First-principles data

1. elemental gallium-I (0 1 0), slab thickness = 15.5 Å: PBE (remark: doubtful) D(E) averaged from about 0.2 eV below to about 0.2 eV above EF 0.503 states/eV per atom
2. Ca6Ag6SbAsP4 (space group P-6, No. 174): PET-MAD-S 1.6 (machine-learned potential) bulk modulus B 65 GPa
3. TaP4 (0 0 1) (space group C2/c, No. 15), slab thickness = 5.5 Å: PBEsol mean nearest-neighbour distance 2.258 Å, extent of the slab's atomic coordinates along the surface normal 3.999 Å, minimum nearest-neighbour distance 2.192 Å
4. tetragonal AGS (1 1 0), slab thickness = 4.1 Å: PBE conduction band minimum below the vacuum level 3.90 eV
5. Zr2Ag (0 0 1) (space group I4/mmm, No. 139), slab thickness = 11.9 Å: PBEsol mean nearest-neighbour distance 2.959 Å, extent of the slab's atomic coordinates along the surface normal 9.674 Å, minimum nearest-neighbour distance 2.951 Å
6. antimony(III) sulfide (space group C2/m, No. 12), two-dimensional crystal, 2-layer stack: HSE06@PBE calculated VBM–CBM gap 1.69 eV [lab value: bulk Sb2S3 (stibnite, Pnma): band gap 1.72 eV]
7. Al2Cu (space group P2/m): PBEsol mean atomic volume 14.1 Å³ per atom [lab value: Al2Cu (I4/mcm): volume 14.96 Å³/atom (diffraction)]
8. η-AuSn4 (space group Ccce, No. 68): PBE formation energy from the elements -0.07 eV per atom [lab value: AuSn4 (η, Aea2): formation enthalpy -38.7 kJ/mol (273 K)]
9. galena (PbS) (space group Fm-3m), neutral S-on-Pb antisite, 32-atom cell: rSCAN total magnetic moment per cell 2 μ_B, largest atomic spin magnetic moment 0.602 μ_B
10. NbWSi4 (0 1 0) (space group Cmmm, No. 65), slab thickness = 12.1 Å: PBE specific surface energy 2.12 J/m2
11. Ti2CuAl (space group Cmmm, No. 65): PBEsol D(E) averaged from about 0.4 eV below to about 0.4 eV above EF 0.976 states/eV per atom
12. 2H-tungsten(IV) sulfide, two-dimensional crystal, 3-layer stack: optB88-vdW cleavage energy Ecl 0.46 J/m2
13. alpha-cristobalite silicon(IV) oxide: r2SCAN formation energy from the elements -3.01 eV per atom [lab value: formation enthalpy -907.8 kJ/mol (alpha cristobalite, 298 K)]
14. Cu2GeSe4 (space group I-42m, No. 121): LDA (remark: doubtful: it includes the strain energy of another functional's geometry) formation energy from the elements -0.14 eV per atom
15. In2GaAl2As5 (0 1 0) (space group Cm, No. 8), slab thickness = 6.2 Å: LDA IP 5.23 eV
16. ordered In0.5Ga0.5S, two-dimensional crystal: r2SCAN (remark: doubtful) conduction band minimum below the vacuum level 4.44 eV
17. In5GaN6 (space group P31m, No. 157): PET-MAD-S 1.6+D3(BJ) (machine-learned potential) ΔH_mix relative to InN (P63mc) and GaN (P63mc) 14.51 meV/atom
18. copper, (001) surface slab, ≈7 Å thick, Cu → Sb substitution at the outermost Cu sites: PBE+D3(BJ) workfunction 3.13 eV
19. silver indium ditelluride (space group P-4m2, No. 115): PBEsol bulk modulus B 45 GPa [lab value: AgInTe2 (chalcopyrite, I-42d): bulk modulus 29.6 GPa]
20. In3Al3AsSb5 (space group Pmm2, No. 25), neutral Sb antisite on the In site (site 3 of 3), relative to the pure elements, supercell of 24 atoms: MACE-MPA-0 (machine-learned potential) formation energy E_f 1.02 eV
21. NiAl5 (1 0 0) (space group C2/m, No. 12), slab thickness = 20.0 Å: r2SCAN calculated VBM–CBM gap 0.00 eV
22. 2H-molybdenum(IV) sulfide (space group P63/mmc, No. 194), biaxially strained by +0.75% in the (0001) plane: PBE+D3(BJ) a 3.173 Å, lattice parameter c 12.04 Å [lab value: unstrained MoS2 (2H, P63/mmc): a = 3.15, c = 12.3 Å]
23. B2AsSb (11-20) (space group R3m, No. 160), slab thickness = 3.5 Å: HSE06 conduction band minimum below the vacuum level 3.81 eV
24. wurtzite AlN (space group P63mc), (10-10) surface, 10.8 Å film: HSE06 calculated smallest direct gap 3.948 eV [lab value: bulk AlN (wurtzite, P63mc): band gap 6.09 eV (single crystal, 10 K, spectroscopic ellipsometry and photoluminescence)]